First-principles data

compound	symmetry	case	method	remark	result	experiment
NaCl-type indium(II) telluride	-	-	r2SCAN+D4	-	volume per atom 29.8 Å³/atom	volume = 29.22 Å³/atom (diffraction)
vanadium aluminium carbide MAX phase	P6_3/mmc, No. 194	-	vdW-DF-cx	-	longitudinal velocity of sound 8.58 km s⁻¹; transverse sound velocity 5.27 km s⁻¹; T_Debye 761 K	longitudinal speed of sound = 7.989 km/s (polycrystal, ultrasonic speeds of sound), transverse speed of sound = 4.913 km/s (polycrystal, ultrasonic speeds of sound), Debye temperature = 696 K (polycrystal, from elastic constants, ultrasonic speeds of sound)
dithallium tritelluride	Cc, No. 9	on the r2SCAN+rVV10 structure	evGW0	-	calculated direct band gap 1.18 eV	Tl2Te3 (C2/c): band gap = 0.7 eV (single crystal, conductivity and Hall effect)
rock-salt SrTe	Fm-3m	-	B3LYP	-	rigidity modulus μ of the isotropic aggregate 20.8 GPa; Young's modulus (isotropic average) 51.1 GPa; aggregate Poisson's ratio 0.230; elastic stiffness c11 70.2 GPa; elastic stiffness c12 12.3 GPa; elastic stiffness c13 12.3 GPa	-
barium diazide	P2_1/m, No. 11	-	r2SCAN0	-	formation energy -0.16 eV atom⁻¹	formation enthalpy = -22.3 kJ/mol (298.15 K)
Pb2NbO2(SeO3)2Cl	P21	-	vdW-DF-cx	-	volume per atom 16.3 Å³/atom	volume = 16.40 Å³/atom (293 K, diffraction)
D03 triiron aluminide	-	-	PBE0	-	spin contribution to the Fe magnetic moment 3.24 Bohr magnetons	ordered moment = 1.5 μB (for Fe)
inverse spinel diiron nickel tetraoxide	Imma, No. 74	-	r2SCAN+D3	D3 may have made this false	bulk modulus B0 204 GPa	NiFe2O4 (Fd-3m): bulk modulus = 198.2 GPa